compound  space group  system  method  remark  result  experiment
WSnS2Se2  P-6m2, #187  -  rVV10  -  electronic density of states near the Fermi level (within about 0.4 eV) 0.373 states/eV per atom  -
Bi3Sb3O3AsS5  Cm  close pair  r2SCAN+D3(BJ)  -  d_min(As–As) 3.927 Å  -
Hf2SnS5Se  -  In substituting for Hf (next to 6 S) in a sheet, 1 in 6  r²SCAN  doubtful  workfunction 6.8 eV  -
Pd5NiGeSi2  Amm2, #38  -  MACE-MPA-0 (machine-learned potential)  -  E_form -0.6 eV atom⁻¹  -
CaMnGe2O7  C2, #5  neutral Ar interstitial, 33-atom supercell  PBEsol+U  -  net spin magnetisation per cell 9 Bohr magnetons; largest atomic spin magnetic moment 3.124 Bohr magnetons  -
Hf6Zr2CN7  Pmmm, #47  neutral Hf vacancy (site 1 of 4), 32-atom cell, μi = μi(pure element)  AM05  doubtful: it includes the strain energy of another functional's geometry  formation energy 3.1 eV  -
NbPdGe  Pnma, #62  -  r²SCAN  -  V/N 16 Å³/atom  -
Ti2VC  P63/mmc, #194  -  AM05  doubtful: it includes the strain energy of another functional's geometry  E_form -0.3 eV atom⁻¹  -
α′-Ag3In(111) slab  Pm-3m, #221  4.8-Å-thick slab  BEEF-vdW  -  γ_surf 0.5 J m-2  -
Sc2NbSi2  P4/mbm, #127  W incorporated on the Nb sublattice, on 1 of 6 sublattice sites  LDA  -  electronic density of states near the Fermi level (within about 0.4 eV) 0.810 states/eV per atom  -
SrZnSb2  I4/mmm  (100) surface, 8.7 Å film  HSE06  -  electron affinity 3.7 eV  -
Sc6Te2Se  C2/m, #12  -  PET-MAD-S 1.6 (machine-learned potential)  -  Hill-averaged shear modulus GH 38.08 GPa; isotropic Young's modulus in the Voigt–Reuss–Hill (VRH) scheme 96.59 GPa; isotropic Poisson ratio (VRH) 0.268; longitudinal acoustic velocity (polycrystalline average) 4.964 km s⁻¹; speed of sound (shear waves, polycrystal) 2.794 km s⁻¹; elastic Debye temperature θD 326.2 K  -
Sr3PbCu2O6  C2  -  HSE06  doubtful  magnetic moment per atom 0.0 μ_B/atom  -
HfIn2(010) slab  Cmmm, #65  6.7-Å-thick slab  r²SCAN  -  workfunction 4.0 eV  -
uranium oxysulphide  P4/nmm, #129  -  optPBE-vdW  -  largest atomic spin magnetic moment 1.924 Bohr magnetons  ordered moment 1.9 μB (for U, 4.2 K, neutron diffraction at liquid-helium temperature)
dysprosium monoselenide  -  (001)-oriented slab, roughly 12 angstroms thick  GGA-PBEsol  -  magnetic moment per atom 2.2 μ_B/atom  -
Y6SbTe3S2(010) slab  C2/m, #12  6.2-Å-thick slab  r²SCAN  -  electronic density of states near the Fermi level (within about 0.2 eV) 0.607 states/eV per atom  -
PuRh3  R-3m  -  WC  -  computed E_gap 0.0 eV  PuRh3 (AuCu3 type, Pm-3m): band gap 0 eV (metallic, no gap)
GaSF  -  Ge incorporated on the Ga sublattice in a sheet, on 1 of 12 sublattice sites  HSE06  -  E_vac − E_VBM 7.0 eV  -
La2PtNi4Sb3  C222  Sn substituting for Sb (5-fold site), 1 in 9  GGA-PBEsol  -  substitutional energy 0.5 eV  -
RhNiCuZn  F-43m  (110) surface, 10.2 Å film  GGA-PBEsol  doubtful: the cells may be in different spin or electronic states, so their differences needn't come from the stated change  workfunction 5.0 eV  -
Pt3PdS8  R-3m, #166  nanosheet, N = 2 layers  HSE06+D3  -  electron affinity 5.1 eV  -
AgCu4F8  C2/m, #12  neutral Cu vacancy (site 1 of 2), 26-atom supercell  r²SCAN  -  electronic density of states near the Fermi level (within about 0.4 eV) 0.237 states/eV per atom; degree of spin polarisation around EF -62.73 %; net spin magnetisation per cell 7 Bohr magnetons; largest atomic spin magnetic moment 0.773 Bohr magnetons  -
Nb3B4(100) slab  Immm, #71  7.8-Å-thick slab  WC  doubtful: it includes the strain energy of another functional's geometry  γ_surf 3.5 J m-2  -
Li2BaNb2O7  I4/mmm, #139  neutral antisite Li on the Nb sublattice, 24-atom supercell  WC  doubtful  net spin magnetisation per cell 4 Bohr magnetons; largest atomic spin magnetic moment 1.004 Bohr magnetons  -
Lu2Sn2O7  Fd-3m  Sr substituting for Lu, 1 in 8  HSE06  doubtful: it includes the strain energy of another functional's geometry  substitutional energy 4.9 eV  -
Mg3MoO6  R3, #146  Au incorporated on the Mg sublattice (site 2 of 3), 8.33% Au doping  HSE06  doubtful: the run may have ended in a false, metastable or unconverged electronic or spin state  computed maximum bandgap in the neighbourhood of the Fermi energy 1.135 eV; computed gap between the highest occupied and lowest unoccupied levels 0.000 eV  -
Sc6CoAg2  Amm2, #38  Y incorporated on the Sc sublattice (site 2 of 4), on 1 of 18 sublattice sites  HSE06  doubtful: the cells may differ in a second way, such as a distortion that only some of them made, so their differences needn't come from the stated change  substitutional energy -0.1 eV  -
La2PtN2  I4/mmm, #139  -  r2SCAN+rVV10+SOC  -  E_form -1.5 eV atom⁻¹  -
Au2Cu2Sn  I4mm, #107  neutral antisite Cu on the Au sublattice (10-fold site), 25-atom cell, μi = μi(pure element)  HSE06  doubtful: it includes the strain energy of another functional's geometry  formation energy 0.4 eV  -
beta-gallium(II) telluride  -  In incorporated on the Te sublattice, on 1 of 16 sublattice sites  HSE06+D3(BJ)  -  substitutional energy 2.6 eV  -
strontium hexafluorotitanate  Fm-3m, #225  vanadium incorporated on the Ti sublattice, on 1 of 4 sublattice sites  PBEsol0  doubtful  computed maximum bandgap in the neighbourhood of the Fermi energy 3.986 eV  -